Calculations on rhombohedral Sc3In3HfSe8 in R-3m, #166 with optB88-vdW yield a computed energy gap of 0.00 eV. Calculations on ScNbMnFe in P42/mmc (+3% biaxial strain in the (001) plane) with GGA-PBEsol yield a net spin moment of 0.14 Bohr magnetons per atom. Calculations on trigonal Nb3MoAl2B2 in P3m1, #156 with GGA-PBEsol (remark: without LO-TO splitting) yield a top zone-centre optical mode of 682 cm-1. Calculations on cubic SrB6 in Pm-3m, #221 (-1.5% uniaxial strain along [110]) with r²SCAN yield a density of 3.468 g cm⁻³, an avg. NN distance rNN of 1.889 Å, a distance from boron to the closest atom in its first coordination shell of 1.694 Å, a longest B bond length in the first coordination shell of 1.760 Å and a mean transverse strain ε_trans of 0.366 %. Experiment gives unstrained SrB6 (Pm-3m) a density of 3.39 g/cm³ (288 K). Calculations on Se2S in P1 (-1.2% biaxial strain in the (001) plane) with rev-vdW-DF2 yield a cell volume per atom of 28.4 Å3/atom. With LDA (VWN), we obtain for cubic Nb6MnMg in Pm-3, #200 (remark: doubtful) an electronic DOS in a window of about ±0.2 eV centered on the Fermi energy of 0.766 states/eV per atom. With HSE06, we obtain for wadsleyite (Mg2SiO4) in Imma (+3.6% biaxial strain in the (001) plane, other dimensions held) a computed energy gap of 6.09 eV. When unstrained Mg2SiO4 (forsterite, Pnma) is measured, the optical gap is 7.5 eV (single crystal, onset of absorption, possibly excitonic, band gap may be higher, optical transmission). Calculations on NaNCO in R3m (-1.2% biaxial strain in the (0001) plane) with GW (G₀W₀@PBE) yield a computed smallest direct gap of 7.855 eV. Calculations on NaC9H7O7 in P-1 (-1.5% uniaxial strain along [001]) with r2SCAN+D3(BJ) yield a cell volume per atom of 9.6 Å3/atom. When unstrained NaC9H7O7 (P-1) is measured, the volume is 10.08 Å³/atom (296 K, diffraction). Calculations on rhombohedral Zn3In2Se6 in R3, #146 with GGA-PBEsol yield a computed smallest direct gap of 0.836 eV. Calculations on rhombohedral LuAlB2O6 in R-3, #148 (+1.6% biaxial strain in the (0001) plane) with r²SCAN yield an optical transition energy (median) of 12.15 eV, a strain energy of 6.003 meV atom⁻¹ and an avg. in-plane stress (+ = tension) of 6.789 GPa. With HSE06, we obtain for PtMn in P4/mmm (+3% biaxial strain in the (100) plane, other dimensions held) (remark: doubtful: the run may have ended in a false, metastable or unconverged electronic or spin state) an electronic DOS in a window of about ±0.4 eV centered on the Fermi energy of 0.280 states/eV per atom. Calculations on Zr2SnS2Se4 in P3m1 (on the lattice of Zr2TiS2Se4) with HSE03 yield a computed smallest direct gap of 1.209 eV. With GGA-PBEsol, we obtain for orthorhombic ZnGa3 in Cmmm, #65 a length of lattice vector a of 5.791 Å, a lattice parameter b of 8.284 Å, a c-axis lattice parameter of 2.816 Å, a density of 6.749 g cm⁻³ and an avg. NN distance rNN of 2.816 Å. Calculations on rhombohedral Ti2PbN in R-3m, #166 with r2SCAN-L yield an electronic DOS in a window of about ±0.2 eV centered on the Fermi energy of 0.598 states/eV per atom and an avg. Fermi velocity vF of 4.315 10⁵ m/s. Calculations on monoclinic Ba2SiO4 in P2_1/m, #11 (-3.6% biaxial strain in the (100) plane) with PBEsol+D3(BJ) (remark: doubtful) yield a directionally averaged hole effective mass (harmonic mean) of 7.274 m₀.